Relaxed structures from a DFT study of Rh on Al's site in Y3Al5O12 (Ia-3d)

They can include metastable forms and reference structures, such as a clean host or a free molecule. Learned potentials proposed many of the starting structures, and made any amorphous part.

A periodic cell (Al39O96RhY24, charge +1, atomic moments summing to 1 μB), relaxed in r2SCAN:
160
Lattice="0 0 -12.0104 0 12.0104 0 12.0104 0 0" pbc="T T T"
Y 3.058 1.528 -12
Al 8.971 1.525 -11.995
Y 9.002 4.514 -12.009
O 5.406 1.791 -11.641
O 6.613 4.219 -11.642
O 0.613 7.776 -11.641
O 11.347 10.138 -11.648
O 7.789 0.366 -11.405
O 4.22 5.639 -11.403
O 10.226 6.377 -11.405
O 1.844 11.641 -11.374
O 9.63 2.628 -10.795
O 2.408 3.384 -10.787
O 8.4 8.631 -10.798
O 3.615 9.37 -10.798
Al 6.011 3.008 -10.507
Y 0.022 3.072 -10.492
Al 0.012 8.966 -10.492
Y 6.004 8.994 -10.505
O 11.636 0.635 -10.177
O 0.371 5.402 -10.218
O 6.375 6.609 -10.223
O 5.636 11.404 -10.227
O 3.378 1.218 -9.612
O 8.643 4.787 -9.616
O 2.63 7.223 -9.613
O 9.375 10.79 -9.623
O 7.228 2.394 -9.382
O 4.796 3.609 -9.375
O 10.796 8.39 -9.369
O 1.213 9.625 -9.385
Al 4.511 0.001 -9.009
Al 3.013 3.011 -9
Al 9.011 3.003 -9.006
Al 1.505 6.008 -9
Y 4.507 6.007 -9.002
Al 7.507 6 -9.009
Y 10.504 6.006 -8.995
Al 3.004 9.006 -9.008
Al 9.004 9.001 -9.007
Y 7.496 12.006 -9.002
Al 10.484 11.986 -8.972
Y 1.526 0.014 -8.945
O 1.22 2.396 -8.634
O 10.8 3.607 -8.635
O 4.788 8.405 -8.638
O 7.221 9.611 -8.641
O 9.375 1.211 -8.398
O 2.636 4.792 -8.399
O 8.637 7.218 -8.404
O 3.373 10.8 -8.404
O 5.637 0.606 -7.793
O 6.376 5.398 -7.793
O 0.37 6.612 -7.791
O 11.644 11.404 -7.789
Al 0.002 3 -7.501
Y 6.009 3.009 -7.505
Y 0.002 8.997 -7.499
Al 6.007 9.005 -7.507
O 3.611 2.633 -7.218
O 8.407 3.371 -7.221
O 2.394 8.642 -7.224
O 9.614 9.38 -7.225
O 1.792 0.369 -6.608
O 10.223 5.634 -6.609
O 4.218 6.377 -6.612
O 7.792 11.64 -6.614
O 11.406 1.782 -6.374
O 0.607 4.217 -6.374
O 6.611 7.791 -6.376
O 5.399 10.222 -6.376
Al 0 -0.001 -6.006
Al 6.005 -0.001 -6.006
Al 3.011 1.504 -6.002
Y 8.996 1.506 -6.009
Y 3.009 4.506 -6.004
Al 9.01 4.502 -6.002
Al 0 6.005 -6.006
Al 6.005 6.004 -6.006
Al 3.001 7.506 -6.01
Y 9.001 7.502 -6.008
Y 3.015 10.503 -6.003
Al 9 10.504 -6.01
O 6.611 1.786 -5.637
O 5.4 4.217 -5.636
O 11.403 7.792 -5.637
O 0.604 10.227 -5.638
O 4.219 0.368 -5.398
O 7.792 5.632 -5.4
O 1.787 6.374 -5.402
O 10.218 11.639 -5.404
O 2.396 2.629 -4.787
O 9.616 3.366 -4.788
O 3.603 8.638 -4.791
O 8.399 9.375 -4.794
Al 6.004 3.002 -4.506
Y 12.008 3.012 -4.512
Y 6.001 9 -4.507
Al 12.008 9.008 -4.511
O 0.366 0.605 -4.223
O 11.64 5.397 -4.22
O 5.634 6.611 -4.219
O 6.373 11.402 -4.219
O 8.638 1.209 -3.608
O 3.373 4.791 -3.608
O 9.374 7.217 -3.613
O 2.636 10.798 -3.614
O 4.79 2.397 -3.371
O 7.222 3.603 -3.374
O 1.21 8.401 -3.377
O 10.79 9.612 -3.378
Y 10.485 11.994 -3.067
Al 1.526 0.023 -3.04
Y 4.514 0.003 -3.01
Al 3.007 3.008 -3.005
Al 9.006 3.003 -3.004
Y 1.506 6.003 -3.017
Al 4.503 6.009 -3.003
Y 7.503 6.002 -3.01
Al 10.505 6.001 -3.011
Al 3 9.006 -3.006
Al 8.997 8.998 -3.012
Al 7.499 12.007 -3.003
O 10.797 2.384 -2.626
O 1.214 3.619 -2.643
O 7.214 8.4 -2.638
O 4.783 9.614 -2.63
O 2.635 1.219 -2.389
O 9.38 4.785 -2.399
O 3.367 7.223 -2.396
O 8.633 10.79 -2.4
O 6.374 0.604 -1.785
O 5.635 5.4 -1.789
O 11.64 6.607 -1.793
O 0.375 11.374 -1.835
Y 6.007 3.015 -1.507
Al 11.999 3.044 -1.519
Y 11.988 8.938 -1.52
Al 6 9.001 -1.506
O 8.395 2.638 -1.214
O 3.611 3.378 -1.214
O 9.603 8.625 -1.225
O 2.381 9.381 -1.217
O 10.167 0.368 -0.638
O 1.785 5.632 -0.607
O 7.791 6.37 -0.609
O 4.222 11.643 -0.607
O 0.664 1.871 -0.363
O 11.398 4.233 -0.371
O 5.398 7.791 -0.371
O 6.605 10.218 -0.371
Rh 0 -0.001 -0.001
Al 6.005 -0.001 -0.001
Al 3.006 4.512 0.001
Al 0 6.005 -0.001
Al 6.005 6.005 -0.001
Y 3.008 7.495 -0.003
Al 9.004 7.497 -0.002
Al 3.04 10.485 -0.017
Y 8.953 10.48 -0.012

A periodic cell (Al39O96RhY24, charge +3, atomic moments summing to 2.8 μB), relaxed in r2SCAN:
160
Lattice="0 0 -12.0104 0 12.0104 0 12.0104 0 0" pbc="T T T"
Y 3.111 1.54 -11.993
Al 8.956 1.539 -11.978
Al 2.997 4.516 -12.008
Y 8.993 4.521 -12.008
O 5.406 1.791 -11.64
O 6.62 4.22 -11.643
O 0.599 7.794 -11.647
O 11.403 10.21 -11.624
O 7.795 0.363 -11.412
O 4.216 5.635 -11.401
O 10.232 6.369 -11.409
O 1.8 11.623 -11.403
O 9.651 2.621 -10.787
O 2.377 3.368 -10.804
O 8.4 8.636 -10.808
O 3.611 9.378 -10.799
Al 6.014 3.014 -10.505
Y 0.018 3.112 -10.47
Al 0.033 8.955 -10.471
Y 6.002 8.987 -10.499
O 11.625 0.608 -10.21
O 0.37 5.406 -10.219
O 6.375 6.61 -10.224
O 5.642 11.409 -10.231
O 9.39 10.786 -9.65
O 3.367 1.206 -9.633
O 8.645 4.783 -9.618
O 2.624 7.233 -9.616
O 7.234 2.394 -9.388
O 4.784 3.598 -9.383
O 10.799 8.4 -9.378
O 1.225 9.65 -9.39
Al 4.516 0.002 -9.014
Al 3.008 3.008 -9.003
Al 9.008 3.007 -8.996
Al 1.506 6.014 -8.997
Y 4.506 6.006 -9.001
Al 7.505 5.998 -9.009
Y 10.5 6.01 -8.987
Al 3.014 9.007 -9.003
Al 9.003 8.996 -9.007
Y 7.49 12.007 -8.993
Al 10.472 11.978 -8.956
Y 1.54 0.017 -8.899
O 1.206 2.377 -8.643
O 10.808 3.611 -8.636
O 4.792 8.411 -8.637
O 7.228 9.617 -8.644
O 9.378 1.211 -8.4
O 2.628 4.784 -8.412
O 8.638 7.219 -8.41
O 3.375 10.807 -8.4
O 5.635 0.609 -7.795
O 6.374 5.393 -7.794
O 0.368 6.62 -7.791
O 11.648 11.411 -7.795
Al 0.002 2.997 -7.495
Y 6.006 3.009 -7.505
Y 0.003 8.992 -7.489
Al 6.013 9.009 -7.504
O 3.599 2.627 -7.226
O 8.411 3.373 -7.219
O 2.393 8.644 -7.228
O 9.617 9.387 -7.234
O 1.792 0.37 -6.605
O 10.225 5.636 -6.609
O 4.217 6.374 -6.617
O 7.791 11.643 -6.619
O 11.41 1.779 -6.37
O 0.61 4.215 -6.376
O 6.618 7.794 -6.374
O 5.401 10.224 -6.375
Al 0 0 -6.005
Al 6.005 0 -6.005
Al 3.014 1.505 -5.997
Y 8.988 1.511 -6.009
Y 3.01 4.506 -6.005
Al 9.009 4.506 -5.998
Al 0 6.005 -6.005
Al 6.005 6.005 -6.005
Al 3.002 7.504 -6.013
Y 9.002 7.505 -6.006
Y 3.023 10.499 -6.001
Al 8.997 10.505 -6.014
O 6.61 1.786 -5.636
O 5.393 4.216 -5.637
O 11.401 7.795 -5.635
O 0.602 10.231 -5.641
O 4.22 0.367 -5.391
O 7.794 5.636 -5.393
O 1.786 6.375 -5.401
O 10.219 11.641 -5.405
O 2.394 2.623 -4.777
O 9.618 3.366 -4.783
O 3.6 8.637 -4.791
O 8.412 9.383 -4.784
Al 5.998 3.001 -4.506
Y 12.008 3.018 -4.521
Y 6.005 9.001 -4.506
Al 12.009 9.014 -4.516
O 0.363 0.599 -4.216
O 11.643 5.391 -4.22
O 5.637 6.617 -4.217
O 6.376 11.401 -4.216
O 8.636 1.203 -3.611
O 3.373 4.791 -3.6
O 9.383 7.226 -3.599
O 2.633 10.799 -3.61
O 4.783 2.393 -3.366
O 7.219 3.599 -3.373
O 1.203 8.399 -3.375
O 10.805 9.633 -3.367
Al 1.539 0.033 -3.055
Y 10.471 11.993 -3.111
Y 4.521 0.003 -3.018
Al 3.008 3.014 -3.003
Al 8.996 3.003 -3.008
Y 1.511 6.001 -3.024
Al 4.506 6.013 -3.001
Y 7.505 6.004 -3.009
Al 10.505 5.996 -3.014
Al 3.003 9.003 -3.014
Al 9.003 9.002 -3.008
Al 7.495 12.008 -2.997
O 10.786 2.36 -2.621
O 1.212 3.61 -2.633
O 7.227 8.412 -2.627
O 4.777 9.616 -2.623
O 2.621 1.224 -2.36
O 9.387 4.777 -2.394
O 3.366 7.227 -2.393
O 8.644 10.805 -2.377
O 6.369 0.601 -1.779
O 5.636 5.4 -1.786
O 11.641 6.605 -1.792
O 0.386 11.403 -1.8
Y 6.01 3.023 -1.511
Al 11.978 3.055 -1.539
Y 11.994 8.899 -1.54
Al 5.997 8.997 -1.506
O 8.4 2.632 -1.211
O 3.611 3.375 -1.203
O 9.634 8.643 -1.206
O 2.36 9.389 -1.224
O 10.211 0.387 -0.608
O 1.78 5.641 -0.601
O 7.795 6.376 -0.61
O 4.216 11.648 -0.598
O 0.608 1.8 -0.386
O 11.412 4.216 -0.363
O 5.391 7.791 -0.368
O 6.605 10.219 -0.37
Rh 0 0 0
Al 6.005 0 0
Al 0 6.005 0
Al 6.005 6.005 0
Y 3.018 7.489 -0.003
Al 9.014 7.495 -0.002
Al 3.055 10.471 -0.033
Y 8.9 10.47 -0.018

A periodic cell (Al19O48RhY12, charge +3, net moment 3 μB), relaxed in HSE06 with forces of up to 0.18 eV/Å left:
80
Lattice="6.0052 6.0052 -6.0052 6.0052 6.0052 6.0052 6.0052 -6.0052 -6.0052" pbc="T T T"
O 11.627 0.588 -10.237
Al 10.469 -0.035 -8.957
O 13.217 2.382 -8.644
O 9.375 1.214 -8.404
Al 12.003 2.984 -7.499
O 8.372 3.378 -7.229
O 7.789 -0.352 -6.617
O 6.593 -4.231 -6.389
O 11.403 1.781 -6.361
O 12.614 4.205 -6.373
Al 8.989 -1.494 -6.016
Al 6.007 0 -6.006
Y 9.005 1.5 -6.017
Al 9.061 4.465 -6.041
Y 14.894 4.461 -6.024
O 6.597 1.797 -5.651
O 10.212 -0.367 -5.405
O 7.782 5.626 -5.417
O 13.808 6.362 -5.417
O 8.39 -2.638 -4.802
O 14.399 2.624 -4.797
O 9.614 3.37 -4.795
Y 6.024 -2.881 -4.461
Al 6.043 2.95 -4.465
Y 11.999 2.998 -4.509
O 6.374 -0.603 -4.208
O 12.368 0.589 -4.21
O 11.659 5.397 -4.225
O 8.632 1.21 -3.619
O 15.387 4.783 -3.641
O 9.376 7.211 -3.623
O 4.794 2.398 -3.372
O 7.229 3.64 -3.378
O 13.221 8.394 -3.381
Y 10.465 -0.016 -3.125
Al 3.004 -3.002 -3.004
Y 4.514 0.013 -2.998
Al 7.499 0.009 -2.985
Al 3.004 3.002 -3.005
Al 9.009 3.003 -3.004
Al 10.52 5.997 -3.023
Y 13.511 5.993 -3.01
Y 7.55 6.023 -2.886
O 4.796 -2.387 -2.626
O 10.789 2.367 -2.631
O 13.224 3.607 -2.639
O 8.644 -1.205 -2.385
O 2.632 1.221 -2.369
O 9.386 4.796 -2.39
O 6.362 0.61 -1.782
O 5.649 5.416 -1.799
O 11.646 6.607 -1.801
Y 6.017 3.005 -1.505
Al 11.976 3.055 -1.543
Y 11.994 8.888 -1.543
O 8.404 2.638 -1.213
O 3.618 3.38 -1.212
O 9.629 8.642 -1.207
O 4.21 -0.355 -0.591
O 10.236 0.381 -0.592
O 7.806 6.371 -0.604
O 11.423 4.209 -0.358
Rh 0.001 0 -0.001
Al 6.007 0 -0.002
Y 3.125 1.545 0.015
Al 8.957 1.542 0.033
Y 9.015 4.506 0.01
Al 6.006 6.005 -0.003
Al 9.028 7.498 0.006
O 5.405 1.801 0.365
O 6.615 4.224 0.35
O 11.425 10.237 0.381
O 10.229 6.357 0.608
O 9.646 2.629 1.221
Al 6.015 3.022 1.491
O 8.644 4.793 2.397
O 4.802 3.623 2.636
Al 7.547 6.041 2.948
Al 3.003 3.003 3.001
O 6.389 5.419 4.229

A periodic cell (Al19O48RhY12, charge +2, net moment 2 μB), relaxed in HSE06 with forces of up to 0.24 eV/Å left:
80
Lattice="6.0052 6.0052 -6.0052 6.0052 6.0052 6.0052 6.0052 -6.0052 -6.0052" pbc="T T T"
O 11.643 0.595 -10.203
Al 10.477 -0.03 -8.97
O 13.221 2.391 -8.641
O 9.373 1.211 -8.404
Al 12.006 2.991 -7.501
O 8.381 3.372 -7.229
O 7.792 -0.357 -6.614
O 6.602 -4.193 -6.373
O 11.405 1.784 -6.365
O 12.616 4.208 -6.372
Al 8.997 -1.494 -6.013
Al 6.007 0 -6.007
Y 9.005 1.502 -6.016
Al 9.05 4.472 -6.037
Y 14.922 4.473 -6.024
O 6.603 1.791 -5.646
O 10.215 -0.364 -5.403
O 7.816 5.639 -5.413
O 13.803 6.367 -5.411
O 8.399 -2.634 -4.798
O 14.403 2.628 -4.798
O 9.615 3.368 -4.797
Y 6.024 -2.91 -4.473
Al 6.037 2.963 -4.474
Y 12.001 2.999 -4.509
O 6.372 -0.604 -4.211
O 12.373 0.595 -4.216
O 11.655 5.399 -4.222
O 8.635 1.209 -3.616
O 15.381 4.783 -3.632
O 9.377 7.214 -3.616
O 4.797 2.397 -3.369
O 7.228 3.631 -3.372
O 13.221 8.397 -3.378
Y 10.478 -0.016 -3.097
Al 3.004 -3.002 -3.004
Y 4.51 0.011 -2.999
Al 7.501 0.006 -2.992
Al 3.004 3.003 -3.005
Al 9.009 3.003 -3.004
Al 10.518 6 -3.017
Y 13.513 5.995 -3.009
Y 7.538 6.023 -2.913
O 4.797 -2.391 -2.63
O 10.79 2.375 -2.638
O 13.221 3.608 -2.642
O 8.642 -1.208 -2.392
O 2.637 1.222 -2.378
O 9.383 4.797 -2.393
O 6.365 0.608 -1.786
O 5.644 5.409 -1.793
O 11.647 6.609 -1.798
Y 6.016 3.006 -1.503
Al 11.982 3.042 -1.535
Y 11.995 8.915 -1.534
O 8.403 2.639 -1.211
O 3.615 3.377 -1.211
O 9.62 8.639 -1.211
O 4.215 -0.36 -0.597
O 10.203 0.368 -0.596
O 7.804 6.369 -0.606
O 11.416 4.215 -0.363
Rh 0.001 0 -0.001
Al 6.007 0 -0.002
Y 3.096 1.533 0.015
Al 8.969 1.535 0.029
Y 9.014 4.503 0.008
Al 6.006 6.005 -0.002
Al 9.021 7.499 0.004
O 5.403 1.798 0.363
O 6.613 4.221 0.355
O 11.416 10.199 0.364
O 10.226 6.362 0.606
O 9.637 2.635 1.221
Al 6.013 3.015 1.492
O 8.646 4.796 2.396
O 4.798 3.614 2.634
Al 3.004 3.003 3.001
Al 7.541 6.035 2.961
O 6.374 5.411 4.194

A periodic cell (Al19O48RhY12, charge +1, net moment 1 μB), relaxed in HSE06 with forces of up to 0.22 eV/Å left:
80
Lattice="6.0052 6.0052 -6.0052 6.0052 6.0052 6.0052 6.0052 -6.0052 -6.0052" pbc="T T T"
O 11.642 0.625 -10.185
Al 10.485 -0.019 -8.975
O 13.222 2.397 -8.642
O 9.37 1.213 -8.398
Al 12.009 2.999 -7.503
O 8.393 3.371 -7.218
O 7.796 -0.363 -6.613
O 6.659 -4.137 -6.36
O 11.409 1.788 -6.369
O 12.615 4.213 -6.369
Al 9.007 -1.494 -6.008
Al 6.007 0.002 -6.005
Y 9.007 1.501 -6.01
Al 9.044 4.483 -6.019
Y 14.965 4.483 -6.016
Rh 6.004 6.004 -6.004
O 6.617 1.779 -5.64
O 10.219 -0.36 -5.4
O 7.846 5.644 -5.377
O 13.8 6.37 -5.402
O 8.413 -2.625 -4.788
O 14.407 2.631 -4.793
O 9.621 3.363 -4.792
Y 6.025 -2.934 -4.485
Al 6.019 2.968 -4.486
Y 12.007 3.002 -4.51
O 6.374 -0.603 -4.211
O 12.374 0.603 -4.215
O 11.648 5.402 -4.218
O 8.642 1.211 -3.606
O 15.378 4.79 -3.615
O 9.377 7.219 -3.608
O 4.798 2.39 -3.357
O 7.22 3.618 -3.372
O 13.224 8.402 -3.371
Y 10.489 -0.011 -3.06
Al 3.005 -3 -3.002
Y 4.514 0.005 -2.997
Al 7.504 0.004 -2.994
Al 3.005 3.004 -3.002
Al 9.009 3.004 -3.002
Al 10.515 6.006 -3.01
Y 13.512 6.002 -3.009
Y 7.528 6.02 -2.945
O 4.795 -2.393 -2.631
O 10.8 2.392 -2.634
O 13.222 3.618 -2.648
O 8.642 -1.209 -2.396
O 2.643 1.218 -2.39
O 9.377 4.799 -2.398
O 6.372 0.608 -1.785
O 5.645 5.406 -1.79
O 11.648 6.613 -1.795
Y 6.012 3.006 -1.497
Al 12.001 3.04 -1.519
Y 11.992 8.947 -1.517
O 8.398 2.648 -1.211
O 3.613 3.378 -1.211
O 9.605 8.633 -1.216
O 4.219 -0.36 -0.602
O 10.174 0.368 -0.628
O 7.801 6.367 -0.605
O 11.404 4.229 -0.366
Al 6.007 0.002 0
Y 3.056 1.527 0.01
Al 8.975 1.527 0.015
Y 9.015 4.507 0.008
Al 6.007 6.007 0
Al 9.013 7.502 0.004
O 5.405 1.798 0.366
O 6.611 4.221 0.364
O 11.359 10.144 0.357
O 10.224 6.372 0.608
O 9.626 2.638 1.215
Al 6.011 3.012 1.5
O 8.65 4.798 2.396
O 4.797 3.612 2.638
Al 3.004 3.005 3.003
Al 7.533 6.029 2.97
O 6.378 5.386 4.181

A periodic cell (Al19O48RhY12), relaxed in HSE06 with forces of up to 0.17 eV/Å left:
80
Lattice="6.0052 6.0052 -6.0052 6.0052 6.0052 6.0052 6.0052 -6.0052 -6.0052" pbc="T T T"
O 11.646 0.676 -10.134
Al 10.499 -0.001 -8.975
O 13.228 2.409 -8.641
O 9.36 1.211 -8.389
Al 12.012 3.001 -7.509
O 8.411 3.372 -7.215
O 7.792 -0.375 -6.611
O 6.683 -4.128 -6.376
O 11.409 1.788 -6.38
O 12.614 4.211 -6.369
Al 9.008 -1.5 -6.006
Y 8.999 1.494 -6.009
Al 9.044 4.49 -6.008
Y 14.999 4.499 -6.016
O 6.621 1.779 -5.641
O 10.219 -0.362 -5.404
O 13.789 6.37 -5.391
O 7.884 5.636 -5.331
O 8.415 -2.631 -4.79
O 14.412 2.638 -4.794
O 9.631 3.35 -4.797
Y 6.015 -2.985 -4.505
Al 6.007 2.968 -4.492
Y 12.011 2.998 -4.504
O 6.369 -0.602 -4.213
O 12.377 0.617 -4.228
O 11.635 5.402 -4.22
O 8.643 1.213 -3.607
O 15.385 4.799 -3.603
O 9.379 7.224 -3.601
O 4.796 2.381 -3.352
O 7.215 3.602 -3.375
O 13.225 8.405 -3.373
Y 4.505 0.002 -2.999
Al 7.509 0 -3.004
Y 10.505 -0.009 -3.02
Al 3.004 3.004 -3.003
Al 9.01 3.002 -3.004
Y 7.519 6.012 -2.986
Al 10.508 6.006 -3.005
Y 13.505 6.004 -3.009
O 13.224 3.626 -2.653
O 4.795 -2.401 -2.639
O 10.803 2.401 -2.633
O 8.638 -1.218 -2.409
O 2.633 1.209 -2.404
O 9.377 4.791 -2.401
O 6.38 0.602 -1.789
O 5.643 5.391 -1.78
O 11.646 6.608 -1.795
Y 6.009 3.011 -1.499
Al 12.011 3.038 -1.517
Y 12.004 8.99 -1.512
O 8.388 2.652 -1.212
O 3.606 3.371 -1.214
O 9.603 8.639 -1.22
O 10.136 0.367 -0.677
O 4.229 -0.367 -0.618
O 7.8 6.372 -0.604
O 11.395 4.227 -0.368
Rh 0.003 0.001 -0.003
Al 6.006 0 -0.001
Y 3.021 1.506 0.008
Al 8.975 1.513 -0.001
Y 9.017 4.512 -0.002
Al 6.008 6.005 -0.001
Al 12.011 6.005 -0.002
Al 9.011 7.51 -0.002
O 5.404 1.795 0.361
O 6.61 4.218 0.374
O 11.337 10.133 0.366
O 10.225 6.382 0.603
O 9.609 2.632 1.205
Al 6.006 3.004 1.501
O 8.659 4.793 2.378
O 4.788 3.598 2.63
Al 3.004 3.003 3
Al 9.009 3.003 3
Al 7.523 6.007 2.966
O 6.376 5.329 4.125

A periodic cell (Al19O48RhY12, charge -1, net moment 1 μB), relaxed in HSE06 with forces of up to 0.12 eV/Å left:
80
Lattice="6.0052 6.0052 -6.0052 6.0052 6.0052 6.0052 6.0052 -6.0052 -6.0052" pbc="T T T"
O 11.633 0.819 -9.918
Al 9.012 2.993 -9.01
Al 10.492 0.014 -8.905
O 13.265 2.444 -8.617
O 9.316 1.202 -8.341
Al 12.017 2.997 -7.517
O 8.427 3.375 -7.211
O 7.79 -0.401 -6.605
O 6.723 -4.093 -6.383
O 11.407 1.773 -6.405
O 12.61 4.203 -6.365
Al 9.009 -1.522 -6
Al 6.01 -0.009 -6.007
Y 8.991 1.486 -6.001
Al 9.057 4.486 -5.999
Y 15.037 4.505 -6.017
Rh 6.01 5.996 -6.007
Al 12.015 5.996 -6.007
O 6.64 1.765 -5.644
O 10.218 -0.376 -5.402
O 13.79 6.357 -5.378
O 7.925 5.615 -5.285
O 8.415 -2.646 -4.787
O 14.427 2.64 -4.797
O 9.647 3.335 -4.798
Y 6.017 -3.023 -4.497
Al 6.003 2.947 -4.494
Y 12.013 2.984 -4.513
O 12.391 0.657 -4.267
O 6.378 -0.599 -4.21
O 11.625 5.399 -4.225
O 8.649 1.212 -3.607
O 15.401 4.803 -3.575
O 9.368 7.209 -3.593
O 7.212 3.582 -3.377
O 13.232 8.391 -3.375
O 4.801 2.36 -3.34
Y 4.52 -0.01 -2.995
Al 7.527 -0.008 -3.003
Y 10.534 -0.031 -3.007
Al 3.008 2.994 -3.004
Al 9.013 2.993 -3.004
Y 7.492 6.017 -3.002
Al 10.498 5.995 -3.005
Y 13.502 5.996 -3.014
Al 9.013 8.999 -3.004
O 13.225 3.627 -2.668
O 4.793 -2.405 -2.634
O 10.813 2.404 -2.631
O 8.656 -1.222 -2.416
O 2.624 1.185 -2.433
O 9.376 4.775 -2.401
O 6.399 0.588 -1.784
O 11.647 6.588 -1.798
O 5.635 5.33 -1.741
Y 6.012 3.004 -1.493
Al 12.022 3.04 -1.515
Y 12.007 9.012 -1.515
O 8.378 2.652 -1.211
O 3.598 3.348 -1.212
O 9.609 8.633 -1.222
O 10.101 0.372 -0.724
O 4.235 -0.37 -0.631
O 7.807 6.362 -0.607
O 11.385 4.223 -0.365
Y 2.989 1.484 0.008
Al 8.969 1.5 -0.01
Y 9.035 4.499 -0.007
Al 6.01 5.996 -0.001
Al 9.016 7.509 -0.009
O 5.415 1.784 0.357
O 6.619 4.214 0.398
O 11.303 10.08 0.374
O 10.235 6.388 0.596
O 9.598 2.611 1.203
Al 6.008 2.99 1.509
O 8.709 4.784 2.332
O 4.76 3.543 2.608
Al 7.534 5.973 2.896
O 6.394 5.169 3.91

A periodic cell (Al19O48RhY12, charge -2, net moment 2 μB), relaxed in HSE06:
80
Lattice="6.0052 6.0052 -6.0052 6.0052 6.0052 6.0052 6.0052 -6.0052 -6.0052" pbc="T T T"
O 11.625 0.798 -9.961
Al 9.014 2.996 -9.008
Al 10.501 0.012 -8.921
O 13.247 2.424 -8.642
O 9.326 1.2 -8.347
Al 12.022 2.995 -7.529
O 8.453 3.378 -7.203
O 7.79 -0.418 -6.607
O 6.819 -3.962 -6.398
O 11.415 1.772 -6.415
O 12.609 4.2 -6.372
Al 9.014 -1.531 -6
Al 6.016 -0.007 -6.004
Y 8.999 1.477 -6.002
Al 9.101 4.482 -5.986
Y 15.06 4.519 -6.027
Al 12.017 5.998 -6
O 6.688 1.739 -5.638
O 10.221 -0.375 -5.413
O 13.762 6.364 -5.328
O 8.059 5.605 -5.2
O 8.445 -2.643 -4.775
O 14.418 2.639 -4.785
O 9.675 3.305 -4.799
Y 6.024 -3.055 -4.524
Al 5.994 2.883 -4.478
Y 12.019 2.982 -4.516
O 12.383 0.67 -4.259
O 6.38 -0.594 -4.205
O 11.606 5.396 -4.226
O 8.658 1.213 -3.604
O 15.403 4.799 -3.564
O 9.381 7.228 -3.574
O 7.207 3.561 -3.388
O 13.238 8.399 -3.361
O 4.808 2.319 -3.297
Y 4.53 -0.011 -2.979
Al 7.542 -0.012 -2.999
Y 10.538 -0.029 -2.963
Al 3.009 2.995 -3.003
Al 9.014 2.994 -3.002
Y 7.497 6.009 -3.048
Al 10.492 6.003 -3.003
Y 13.504 6.001 -3.014
Al 9.01 8.996 -3.007
O 13.223 3.657 -2.692
O 4.794 -2.411 -2.645
O 10.819 2.434 -2.618
O 8.643 -1.253 -2.45
O 2.623 1.188 -2.438
O 9.373 4.779 -2.402
O 6.431 0.589 -1.769
O 5.647 5.339 -1.75
O 11.648 6.589 -1.796
Y 6.006 3.018 -1.483
Al 12.037 3.083 -1.516
Y 11.996 9.038 -1.481
O 8.338 2.702 -1.202
O 3.609 3.353 -1.218
O 9.567 8.628 -1.244
O 9.903 0.405 -0.853
O 4.263 -0.374 -0.66
O 7.811 6.366 -0.587
O 11.357 4.248 -0.364
Rh 11.967 11.957 -0.052
Y 2.965 1.473 0.013
Al 8.901 1.519 -0.017
Y 9.038 4.52 -0.005
Al 6.012 6.002 0.001
Al 9.018 7.527 -0.004
O 5.425 1.793 0.367
O 6.609 4.227 0.418
O 11.167 9.892 0.411
O 10.247 6.416 0.599
O 9.579 2.61 1.194
Al 6.007 2.999 1.53
O 8.72 4.795 2.326
O 4.766 3.548 2.631
Al 7.538 5.981 2.889
O 6.423 5.145 3.892

A periodic cell (Al19O48RhY12, charge +4), relaxed in HSE06 with forces of up to 0.12 eV/Å left:
80
Lattice="6.0052 6.0052 -6.0052 6.0052 6.0052 6.0052 6.0052 -6.0052 -6.0052" pbc="T T T"
O 11.612 0.59 -10.247
Al 10.458 -0.028 -8.957
Al 9.008 3 -9.008
O 13.217 2.382 -8.637
O 9.367 1.22 -8.393
Al 12 2.978 -7.493
O 8.357 3.401 -7.231
O 7.786 -0.351 -6.615
O 6.57 -4.234 -6.394
O 11.4 1.774 -6.352
O 12.61 4.203 -6.371
Al 8.984 -1.492 -6.014
Al 6.005 -0.001 -6.005
Y 9 1.497 -6.015
Al 9.068 4.464 -6.029
Y 14.877 4.453 -6.034
Rh 6.009 6.003 -6.006
O 6.594 1.802 -5.651
O 10.212 -0.368 -5.405
O 7.777 5.62 -5.416
O 13.812 6.358 -5.42
O 8.386 -2.638 -4.799
O 14.401 2.621 -4.794
O 9.619 3.363 -4.79
Y 6.04 -2.871 -4.452
Al 6.035 2.946 -4.459
Y 12.001 2.999 -4.512
O 6.372 -0.601 -4.207
O 12.372 0.584 -4.2
O 11.658 5.396 -4.226
O 8.63 1.209 -3.618
O 15.391 4.782 -3.649
O 9.377 7.213 -3.621
O 4.791 2.394 -3.364
O 7.231 3.653 -3.389
O 13.223 8.396 -3.382
Y 10.458 -0.03 -3.132
Al 9.007 -3.003 -3.001
Y 4.522 0.01 -2.993
Al 7.496 0.008 -2.983
Al 9.009 3.001 -3.005
Al 15.011 3.003 -3.003
Al 10.521 5.998 -3.023
Y 13.502 5.995 -3.01
Y 7.558 6.035 -2.877
O 4.794 -2.392 -2.622
O 10.787 2.351 -2.621
O 13.224 3.611 -2.641
O 8.641 -1.207 -2.384
O 2.624 1.221 -2.352
O 9.387 4.795 -2.391
O 6.361 0.611 -1.779
O 5.645 5.417 -1.809
O 11.644 6.603 -1.797
Y 11.975 8.871 -1.553
Y 6.016 3.004 -1.498
Al 11.976 3.063 -1.547
O 8.398 2.64 -1.219
O 3.615 3.384 -1.211
O 9.63 8.64 -1.207
O 4.207 -0.353 -0.587
O 10.243 0.381 -0.586
O 7.804 6.372 -0.604
O 11.416 4.204 -0.353
Al 6.007 -0.001 0
Al 8.95 1.539 0.019
Y 3.142 1.553 0.027
Y 9.014 4.51 0.005
Al 6.005 6.005 -0.003
Al 9.03 7.497 0.009
O 6.616 4.23 0.346
O 5.409 1.803 0.365
O 11.431 10.239 0.388
O 10.228 6.354 0.612
O 9.66 2.604 1.223
Al 6.018 3.027 1.489
O 8.651 4.784 2.387
O 4.8 3.625 2.631
Al 7.559 6.032 2.949
O 6.412 5.416 4.241
